MgCdZn3S5 (R3m) | revPBE+D3(BJ) | electron band mass 0.20 m_e
Au2O3 (Fdd2) | MACE-MPA-0 (machine-learned potential) | average volume per atom 14.1 Å³ per atom [measured: volume = 12.95 Å³/atom (diffraction)]